## ordered GaSn0.5Ge0.5S3 (Fdd2, #43)
optB88-vdW results
mean atomic volume: 24.2 Å³/atom
measured: volume 23.79 Å³/atom (298 K, diffraction)

## orthorhombic CsPbBr3
vdW-DF2 results
remark: it relaxed far from the starting structure
mean atomic volume: 43.2 Å³/atom
measured: volume 39.83 Å³/atom (diffraction)

## K3GdF6 (P21/c, #14)
BEEF-vdW results
mean atomic volume: 20.5 Å³/atom

## cubic ZrW2O8 (P213, #198)
GGA-PBE results
mean atomic volume: 18.2 Å³/atom
measured: volume 17.44 Å³/atom (diffraction)

## Li4GeS4 (Pnma, #62)
rev-vdW-DF2 results
mean atomic volume: 18.5 Å³/atom
measured: volume 18.59 Å³/atom (diffraction)

## CaCl2-type CaBr2
r²SCAN0 results
mean atomic volume: 33.0 Å³/atom
measured: volume 32.74 Å³/atom (diffraction)

## hexagonal LiIO3
GGA-PBE results
mean atomic volume: 14.1 Å³/atom
measured: volume 13.44 Å³/atom (diffraction)

## cubic BN
SCAN results
mean atomic volume: 5.9 Å³/atom
measured: volume 5.91 Å³/atom (diffraction)

## D024 HfPd3 (P63/mmc)
rev-vdW-DF2 results
mean atomic volume: 15.8 Å³/atom
measured: volume 15.57 Å³/atom (diffraction)

## cubic GaMo4S8
MS2 results
mean atomic volume: 17.9 Å³/atom
measured: volume 17.77 Å³/atom (diffraction)

## rutile NiF2
OFR2 results
mean atomic volume: 10.9 Å³/atom
measured: volume 11.11 Å³/atom (diffraction)

## KEuPSe4 (P21/m, #11)
PBE0 results
mean atomic volume: 31.0 Å³/atom
measured: volume 29.30 Å³/atom (173 K, diffraction)

## CeRhIn5 (P4/mmm, #123)
HSE results
mean atomic volume: 23.7 Å³/atom

## Heusler Co2TiSn (Fm-3m, #225)
rev-vdW-DF2 results
mean atomic volume: 13.8 Å³/atom
measured: volume 14.02 Å³/atom (diffraction)

## PbFCl-type SrClF
B3LYP results
mean atomic volume: 20.7 Å³/atom
measured: volume 19.74 Å³/atom (diffraction)

## LaTi2Al20 (Fd-3m, #227)
BEEF-vdW results
mean atomic volume: 17.3 Å³/atom
measured: volume 17.52 Å³/atom (298 K, diffraction)